Calculated properties

Within PBEsol, GdNbO4 in C2/c (+2% uniaxial strain along [010]) is found to have a hole conductivity effective mass (directional harmonic mean) of 1.606 mₑ, a max. atomic spin moment m$_{s}$ of 6.873 Bohr magnetons, a strain energy per atom of 2.652 meV atom⁻¹ and a longitudinal stress in uniaxial tension (+) or compression (−) of 3.370 GPa.
CuMn2Se4 in C2/m was studied in HISS, where its volume equals 20.1 A^3/atom.
BaAl$_{4}$Se$_{7}$ in C2/c was studied in MACE-MPA-0 (machine-learned potential), where its volume equals 29.6 A^3/atom. Experimentally, BaAl4Se7 (Pc) has a volume of 25.32 Å³/atom (93 K, diffraction).
chromium monotelluride (CrTe) in I$\bar{4}$m2 was studied in HSE06 (remark: not the ground state), where its max. atomic spin moment m$_{s}$ equals 3.777 Bohr magnetons. Measurements on CrTe (NiAs type, P63/mmc) find an ordered moment of 2.45 μB (for Cr).
Within r2SCAN, PbSn$_{2}$HgSe$_{4}$ in Cmmm is found to have a volumetric mass density of 7.441 g/cm^3, a mean distance to the closest neighbouring atom of 2.963 Å, an a of 8.427 Å, a lattice constant b of 12.03 Å, a lattice parameter c of 4.233 Å and a ⟨d⟩ from the Se site to its 6 NNs of 2.994 Å.
Within EAM (force field), Co$_{6}$PdNi in Pmm2 is found to have a lowest zone-center optical phonon frequency (negative if imaginary) of 79.38 cm-1.
Co$_{5}$Al in P4/mmm was studied in EAM (force field) (remark: doubtful: it relaxed to a cell whose proportions differ from the given one's by over 8%), where its Voigt–Reuss–Hill shear modulus equals 47.03 GPa, its E$_{VRH}$ equals 125.4 GPa, its C11 equals 198.3 GPa, its C12 equals 57.49 GPa, its C13 equals 115.1 GPa and its C33 equals 162.7 GPa.
Within HSE06, RaMgBiH in P3m1 is found to have an enthalpy of formation of -0.70 eV/atom.
Co2AsO6 in P-31m was studied in LDA, where its net magnetization equals 0.12 μB/atom.
Within PBEsol, USnS in P4/nmm is found to have an enthalpy of formation of -0.85 eV/atom.
SiC$_{2}$N$_{4}$ in Pn$\bar{3}$m (under biaxial strain of +1.2% in the (111) plane) was studied in PBEsol, where its median optical transition energy E$_{med}$ equals 5.949 eV, its strain energy per atom equals 0.007 meV atom⁻¹ and its average in-plane normal stress (+ tensile, − compressive) equals -0.022 GPa.
MgPb$_{3}$S$_{3}$Se in R3m (+4.5% biaxial (0001) strain at constant perpendicular cell length) was studied in PBEsol, where its calculated electronic band gap equals 0.57 eV.